Simulation summary

Compound; Space group; Case; Theory; Calculated band gap [eV]; lab value
ZrTi2Pd5; P4/mmm; -; DFT-r2SCAN; 0.00; -
orthorhombic Sn3ZnO4; Amm2; -; DFT-HSE06; 1.30; -
CaAgGa6; P4/mmm; at 5 GPa; BEEF-vdW; 0.00; -
C16H48Ge4In2P2; P-1; -; rVV10; 3.38; -
monoclinic C2H4Sb4; Cc; pressure: 3 GPa; optB88-vdW; 0.00; -
tetragonal CuAl8; I4/mmm; +2% isotropic strain within the (001) plane; DFT-HSE06; 0.00; -
Sb3Se4; R-3m; -3.6% uniaxial strain along [11-20]; r2SCAN+D3(BJ); 0.00; -
rhombohedral NiZrO3; R-3; fixed NiTiO3 cell; GAM; 0.96; -
CsCl-type IrGa; Pm-3m; -; MS0; 0.00; -
tetragonal LiCd2InSe4; I-42m; +1.5% isotropic strain within the (001) plane; TASK; 2.48; -
Ra2LaOsO6; Fm-3m; -; DFT-HSE06; 1.89; -
HfAgSi2; P4/nmm; -; DFT-HSE06; 0.00; -
Li3VO4; I-43m; -; DD-RSH-CAM; 5.82; Li3VO4 (Pmn21): optical gap = 3.87 eV (single crystal, UV-visible transmission edge)
tetragonal Ca2HfS2Se2; I4/mmm; -; OFR2; 0.31; -
monoclinic Al2TeSe4; C2/m; fixed Ga2TeSe4 cell; DD-RSH-CAM; 2.33; -
orthorhombic RuAl2; Cmcm; -; DFT-PBEsol; 0.00; RuAl2 (Fddd): band gap = 0.3 eV (polycrystal, 95% dense, Arrhenius fit of resistivity above 500 K)
Nb2PtNiCu2Al2; P-4m2; -; DFT-r2SCAN; 0.00; -
trigonal FePtF6; P-31c; spin-unpolarized; DFT-HSE06; 2.49; -
hexagonal HfZrSbP; P-6m2; -; DFT-HSE06; 0.00; -
ScGaAl2N4; P1; -; evGW0@r2SCAN; 4.80; -
cubic K2LiGaF6; Fm-3m; pressure: 10 GPa; DFT-HSE06; 9.66; -
cubic Cs2NaRhF6; Fm-3m; -; DFT-HSE06; 4.44; -
SrZrO3; Cmcm; at 5 GPa; DFT-HSE06; 5.18; -
tetragonal Hg2Mg3S4Se; I-4m2; -; HSE03; 2.17; -
AuGe4P2; C2/m; -; DFT-HSE06; 0.00; -
orthorhombic Cu2InNiF8; Cmmm; -; DFT-HSE06; 0.38; -
SiCl3At; Pmn21; on the lattice of SiBr3At; HSE06+D3; 4.78; -
Ba3NiNb2O9; P-3m1; -; PBEsol+DMFT; 2.77; -
orthorhombic HgGeS; Pmn2_1; -; DFT-PBEsol; 0.00; -
SrCa3Cu4; P3m1; -; HSEsol; 0.00; -
tetragonal LaCoPb6; P4/mmm; -; DFT-r2SCAN; 0.00; -
orthorhombic BaMg5Ga2; Immm; -; DFT-PBEsol; 0.00; -